Task: estimate the r²SCAN result for Ag<sub>4</sub>Sr<sub>2</sub>Ba (space group Immm, no. 71).
Answer: formation energy from the elements -0.3 eV atom⁻¹

Task: estimate the r²SCAN result for La2S2HF (space group P-6m2).
Answer: Debye temperature from elastic wave velocities 383.1 K

Task: estimate the PBEsol result for VBaS<sub>3</sub> (space group Pm-3m, no. 221).
Answer: atomic volume 20 Å3/atom
In the lab, VBaS3 (P63/mmc) shows a volume of 21.97 Å³/atom (diffraction).

Q: What does HSE06 give for beta-MnO<sub>2</sub> (biaxially strained by -0.75% in the (001) plane)?
A: The atomic volume is 9 Å3/atom.
When unstrained MnO2 (P42/mnm) is measured, the volume is 9.30 Å³/atom (diffraction).